Computed values

Crystal & Space group & Theory & Independent-particle birefringence Δn in the long-wavelength limit & Static refractive index in the independent-particle approximation & expt. \\
\hline
BiSBr & P3m1, #156 & r²SCAN+rVV10 with independent particles and r²SCAN+rVV10's gap, at long wavelengths & 0.243 & 2.86 & - \\
CdSnSBr2 & Cmcm, #63 & r²SCAN+rVV10 with independent particles and HSE06's gap, at long wavelengths & 0.077 & 2.39 & - \\
Zn2GeMo2O8 & P6_3cm, #185 & r²SCAN with independent particles and HSE06's gap, at long wavelengths & 0.384 & 2.38 & - \\
HfTi2O3N2 & Cmcm & r²SCAN with independent particles and HSE06's gap, at long wavelengths & 0.326 & 2.47 & - \\
SbTeI & C2/m, #12 & r²SCAN+rVV10 with independent particles and HSE06's gap, at long wavelengths & 0.597 & 3.43 & - \\
TaO(PO4) & Pnma, #62 & r²SCAN with independent particles and HSE06's gap, at long wavelengths & 0.051 & 1.79 & - \\
TiTa2O7 & Cm & r²SCAN with independent particles and HSE06's gap, at long wavelengths & 0.056 & 2.10 & TiTa2O7 (alloy, C2/m): refractive index = 2.29 (at 589 nm, spectroscopic ellipsometry) \\
GaO & Pbca, #61 & r²SCAN+rVV10 with independent particles and HSE06's gap, at long wavelengths & 0.119 & 1.99 & - \\